rhombohedral YIn3O6 [R3]
functional: HSE06
calculated E_gap: 3.52 eV

tetragonal K2NaTaO8 [I-42m]
functional: AM05
lowest q = 0 optical phonon frequency ν_opt (minus sign if imaginary): 34.19 cm⁻¹

cubic Ca2Rh [Fm-3m]
functional: PET-OMAD-S (machine-learned potential)
arithmetic mean of the Voigt and Reuss shear moduli: 16.19 GPa
Hill Young's modulus E_H: 43.38 GPa
elastic tensor component C11: 94.73 GPa
elastic tensor component C12: 20.35 GPa
elastic tensor component C44: 8.56 GPa
polycrystalline Poisson's ratio ν (Hill average): 0.340

orthorhombic W2RhNi [Pmm2]
functional: optB86b-vdW
volume per atom: 13.9 A^3/atom

orthorhombic ordered Sn0.5Si0.5O2 [Cmmm], under 10 GPa pressure
functional: PBEsol
lowest q = 0 optical phonon frequency ν_opt (minus sign if imaginary): 104.4 cm⁻¹
lattice thermal conductivity at room temperature, averaged over x, y and z: 38.57 W/mK
mean κ_lat of the monoisotopic crystal at room temperature: 40.25 W/mK

tetragonal Li2HgBr4 [I-42m], under 0.5 GPa pressure
functional: PBEsol+D3(BJ)
static dielectric constant κ: 6.9

tetragonal SrNbNO2 [I4cm], ε_[110] = +1%, uniaxial
functional: PBEsol
remark: without LO-TO splitting
highest-frequency Γ mode without LO–TO splitting: 904 cm⁻¹

hexagonal SrCu2Si [P63/mmc]
functional: r2SCAN
e-ph resistivity at room temperature (I ∥ ab): 11.57 μΩ cm
phonon contribution to the c-axis resistivity at room temperature: 39.42 μΩ cm
electron-phonon coupling parameter: 0.339
electronic mean free path ℓ at room temperature: 10.79 nm

trigonal InScMo2O8 [P-3m1]
functional: r2SCAN
formation energy: -2.35 eV per atom

rhombohedral LaAuGa2 [R-3m]
functional: HSE06
remark: without LO-TO splitting
highest-frequency Γ mode without LO–TO splitting: 180 cm⁻¹

hexagonal Pt3In [P63/mmc]
functional: LDA
volume per atom: 15.8 A^3/atom
experimental value: Pt3In (Pm-3m): volume = 15.86 Å³/atom (diffraction)

BaV2O6 [C222]
functional: vdW-DF2
remark: doubtful: it includes the strain energy of another functional's geometry
formation energy: -2.98 eV per atom
experimental value: formation enthalpy = -2282 kJ/mol (298 K)

orthorhombic Ir2AgZn4 [Cmmm]
functional: PBEsol
Debye temperature from elastic constants: 315.1 K

tetragonal WZnAl2 [I4/mmm]
functional: HSE06
electronic density of states near the Fermi level (within about 0.2 eV): 0.052 states/eV per atom
arithmetic mean of the Voigt and Reuss shear moduli: 121.4 GPa
Hill Young's modulus E_H: 291.6 GPa
elastic tensor component C11: 280.2 GPa
elastic tensor component C12: 140.6 GPa
elastic tensor component C13: 65.41 GPa

TiIr2Al [I4/mmm]
functional: OFR2
calculated E_gap: 0.00 eV

monoclinic ZrSnBr8 [P2]
functional: r²SCAN+D3(BJ)
volume per atom: 32.5 A^3/atom